{"compound": "Sc2Te3", "space_group": "R-3", "system": "(11-20) surface, 14.1 Å film", "method": "r2SCAN meta-GGA", "electron affinity [eV]": 4.91}
{"compound": "Y2InP", "space_group": "R-3m", "system": "(11-20) surface, 5.8 Å film", "method": "DFT (PBEsol)", "density of states within about 0.2 eV of the Fermi level [states/eV per atom]": 0.912}
{"compound": "Ga₂InAs₂Sb(0 1 0) surface", "space_group": "No. 8", "system": "6.3 Å film", "method": "DFT (PBEsol)", "surface energy [J/m2]": 0.60}
{"compound": "Rh₃Cr", "space_group": "No. 194", "method": "r2SCAN meta-GGA", "remark": "doubtful", "net magnetic moment [μB/atom]": 0.40}
{"compound": "monoclinic diarsenic tritelluride", "system": "B substituting for Te (B_{Te}) (site 3 of 3), 1 in 18", "method": "DFT-LDA", "remark": "doubtful: it includes the strain energy of another functional's geometry", "substitution energy [eV]": 2.87}
{"compound": "SnHgCu₂Te₄", "space_group": "No. 121", "system": "Lu substituting for Sn (Lu_{Sn}), 1 in 4", "method": "DFT (PBEsol)", "substitution energy [eV]": -1.50}
{"compound": "vanadium trichloride", "space_group": "No. 12", "system": "2D slab, 2 layers", "method": "HSE06+D3(BJ)", "remark": "doubtful", "theoretical band gap [eV]": 2.60, "experiment": "VCl3 (R-3): band gap = 2.08 eV (film, 1 layer, 4.3 K, scanning tunnelling spectroscopy)"}
{"compound": "Cu₂TaTi₃", "space_group": "No. 123", "method": "DFT-LDA", "density of states within about 0.4 eV of the Fermi level [states/eV per atom]": 1.194}
{"compound": "ordered Ta₂Se₀.₅S₀.₅", "space_group": "No. 74", "method": "r²SCAN+D3(BJ)", "theoretical band gap [eV]": 0.00}
{"compound": "Ag₂Ca₄CN", "space_group": "No. 38", "method": "vdW-DF3-opt2", "remark": "doubtful: it includes the strain energy of another functional's geometry", "formation energy [eV/atom]": -0.31}
{"compound": "Sn₃Ge₈C₃", "space_group": "No. 8", "system": "neutral C vacancy (V_{C}) (site 1 of 3), 42-atom cell, from the pure elements", "method": "r2SCAN meta-GGA", "formation energy [eV]": -0.67}
{"compound": "AlCu₇Ni₆", "space_group": "No. 38", "method": "EAM (force field)", "shear modulus (Hill average) [GPa]": 44.86, "Young's modulus (Hill average) [GPa]": 117.8, "Poisson's ratio (Hill average)": 0.312}